Simulation summary

We ran HSEsol on BiFeO₃ (R3c) (-1% (10-10) biaxial strain) and found that its maximum local spin moment is 3.952 μ_B. Measurements on unstrained BiFeO3 (R3c) find an ordered moment of 3.8 μB (for Fe, approximate). We ran PBE+U on Sr₂HfMnO₆ (P4/mmm) (remark: not the ground state) and found that its maximum local spin moment is 3.382 μ_B. We ran PBEsol on Bi₂FeAlO₆ (R3) (+3% (0001) biaxial strain) (remark: not the ground state) and found that its maximum local spin moment is 3.941 μ_B and its direction-averaged in-plane stress σip (positive for tension) is 9.447 GPa. We ran PBE on ScBiFe2O6 (R3) and found that its maximum local spin moment is 3.877 μ_B. When tolbachite (CuCl₂) (C2/m) (strained +3% in shear between [100] and [010]) is calculated with PBEsol, the maximum local spin moment is 0.479 μ_B. Experimentally, CuCl2 (C2/m) has an ordered moment of 0.5 μB (for Cu, at 2 K, by neutron diffraction, on a powder). We ran PBE+U on EuFe₄P₂ (P4₂/mnm) and found that its maximum local spin moment is 6.650 μ_B. We ran PBE on Nb2Fe3Ge (P63/mmc) and found that its maximum local spin moment is 1.690 μ_B. When CuMnCrF6 (P-31c) is calculated with r²SCAN, the maximum local spin moment is 4.620 μ_B.